{"formula": "orthorhombic ScB₃N₄", "sg": "Imm2, #44", "xc": "PBE+D3(BJ)", "density of states within about 0.2 eV of the Fermi energy [states/eV per atom]": 0.188}
{"formula": "2H-SiC", "case": "input structure: wurtzite (B4)", "experiment": "SiC (3C, F-43m): smallest direct gap = 6.0 eV (298 K)", "xc": "r2SCAN+D4", "computed direct band gap [eV]": 4.487}
{"formula": "hexagonal RhRu₃", "sg": "P6̄m2, #187", "case": "under biaxial strain of -1.5% in the (0001) plane", "xc": "r²SCAN", "lowest zone-center optical phonon frequency (negative if imaginary) [1/cm]": 125.2}
{"formula": "face-centered cubic Rh", "experiment": "shear modulus = 147 GPa (fcc, 298 K, annealed), Young's modulus = 379 GPa (293 K, low reliability), C11 = 412.6 GPa (single crystal, 300 K), C12 = 194 GPa (single crystal)", "xc": "WC", "density of states within about 0.2 eV of the Fermi energy [states/eV per atom]": 1.313, "mean Fermi speed [10⁵ m/s]": 6.103, "G_Hill [GPa]": 171.7, "isotropic Young's modulus in the Voigt–Reuss–Hill (VRH) scheme [GPa]": 430.4, "elastic stiffness c11 [GPa]": 458.9, "elastic stiffness c12 [GPa]": 207.1}
{"formula": "tetragonal SnSi₅", "sg": "I4̄m2, #119", "xc": "GGA-PBE", "computed direct band gap [eV]": 0.295}
{"formula": "tetragonal Ga₂HfCo₂", "sg": "I4/mmm, #139", "xc": "PET-OMat-S (machine-learned potential)", "E_form [eV per atom]": -0.24}
{"formula": "trigonal CoCdMg₄O₆", "sg": "P3̄m1, #164", "xc": "GGA-PBEsol", "E_form [eV per atom]": -2.13}
{"formula": "Ni3Fe", "sg": "C2/m", "case": "+1% biaxial strain in the (001) plane", "experiment": "unstrained Ni3Fe (Pm-3m): saturation moment per atom = 1.183 μB (magnetic induction)", "xc": "GGA-PBE", "magnetic moment per atom [μB/atom]": 1.15}